1. CaLi2Na2P2 (space group R-3m): SG4 bulk modulus 38 GPa
2. ordered Cs0.25K0.75H (space group I4/mmm): HISS calculated band gap 4.0 eV
3. CaPbCl4 (space group P4/mmm): r²SCAN-L formation energy -2.0 eV/atom
4. Al2Pd (space group Fm-3m): DFT (PBEsol) volume 17 Å³/atom
5. Ge2Sn5C (space group Amm2): PBEsol+SOC density of states within about 0.4 eV of the Fermi level 0.373 states/eV per atom
6. Hf2N3Y (space group P-3m1), uniaxial [0001] strain of -2%: r²SCAN+D3(BJ)-ATM density of states within about 0.2 eV of the Fermi level 0.239 states/eV per atom, energy relative to the unstrained cell 5.982 meV/atom, uniaxial stress, positive in tension -7.773 GPa
7. ordered Ga0.25Al0.75Sb (space group Amm2): vdW-DF3-opt1 calculated band gap 0.4 eV
8. In2MoTi3 (space group P4/mmm): hybrid DFT (HSE06) (remark: doubtful: it includes the strain energy of another functional's geometry) formation energy -0.2 eV/atom
9. VRhPtZn (space group I-4m2): PBEsol+SOC net magnetic moment 0.1 μB/atom
10. Hf2N2Se (space group P-3m1): hybrid DFT (HSE06) calculated band gap 1.4 eV
11. ordered Ba0.5Sr0.25Ca0.25Te (space group I4/mmm): DFT (LDA) hole mass (harmonic mean over directions) 0.343 m_e, shear modulus (Hill average) 21.77 GPa, Young's modulus (Hill average) 55.05 GPa, highest zone-centre vibration of the computed cell 140.7 cm⁻¹, energy of mixing from BaSrTe2 and BaCaTe2 in the P4/mmm structure -0.682 meV/atom, Poisson's ratio (Hill average) 0.264
12. Ge2SiTa3Ti3 (space group P-62m): DFT (PBEsol) lowest optical phonon at the zone centre (negative if imaginary) 92.30 cm⁻¹
13. Ge2MgO6Sn (space group R3): vdW-DF3-opt2 calculated band gap 2.2 eV
14. CuLi2Sn (space group F-43m): DFT (PBEsol) density of states within about 0.2 eV of the Fermi level 0.255 states/eV per atom, mean Fermi velocity 10.05 10⁵ m/s, shear modulus (Hill average) 36.73 GPa, Young's modulus (Hill average) 91.21 GPa, elastic constant C11 82.71 GPa, elastic constant C12 46.84 GPa
15. MnO6Sr2W (space group I4/m): PET-OMat-S (machine-learned potential) (remark: not the ground state; without LO-TO splitting) highest zone-center phonon frequency 786 cm-1; vs lab value: MnO6Sr2W (P21/c): highest zone-centre phonon 830 cm⁻¹ (powder, Raman)
16. NaCl (sodium chloride): DD-RSH-CAM calculated smallest direct gap 8.757 eV; vs lab value: band gap 8.6 eV (298 K)